According to BLYP, MnFeCo in I4mm (-1% uniaxial strain along [110]) (remark: doubtful) has a calculated electronic band gap of 0.00 eV.

At the HSE06@PBE level, ZnSnO2 in P4mm shows a calculated electronic band gap of 2.29 eV.

According to HSE06@PBE, monoclinic HfO2 in P21/c has a calculated electronic band gap of 5.91 eV. In the lab, it shows a band gap of 5.9 eV.

According to r2SCAN+rVV10, tetragonal PbHgTe2 in P4/mmm has a calculated electronic band gap of 0.00 eV.

At the PBE0@PBE level, rock salt NaF in Fm-3m (under uniaxial strain of -1% in the [110] direction) shows a calculated electronic band gap of 9.04 eV. In the lab, unstrained NaF (NaCl structure, Fm-3m) shows a band gap of 11.6 eV.

At the HSE06@PBE level, B1 LiBr (applied [001]–[110] shear of +1.8%) shows a calculated electronic band gap of 5.96 eV. In the lab, unstrained LiBr (NaCl structure, Fm-3m) shows a band gap of 7.6 eV.

At the rSCAN level, cubic InP in F-43m (under uniaxial strain of +2.4% in the [001] direction) shows a calculated electronic band gap of 0.92 eV. As measured, unstrained InP (zincblende, F-43m) has a band gap of 1.34 eV (300 K, direct).

At the HSE06 level, Ge3Si in P3m1 (-1.5% uniaxial strain along [0001], other dimensions held) shows a calculated electronic band gap of 0.53 eV.

According to PBE0, cubic WS3 in Pm-3m ((111)-plane biaxial strain: +2.4%, cell clamped out of plane) has a calculated electronic band gap of 0.00 eV.

According to r2SCAN, hexagonal AgInSn2 in P-6m2 (under uniaxial strain of -3% in the [11-20] direction) has a calculated electronic band gap of 0.00 eV.

At the RPBE+D3 level, trigonal ordered In0.25Ga0.75Se in P3m1 (lattice fixed to that of InGa3S4) shows a calculated electronic band gap of 0.95 eV.

According to PBE, tetragonal Sr2ZrPbO6 in P4/mmm (remark: doubtful) has a calculated electronic band gap of 1.70 eV.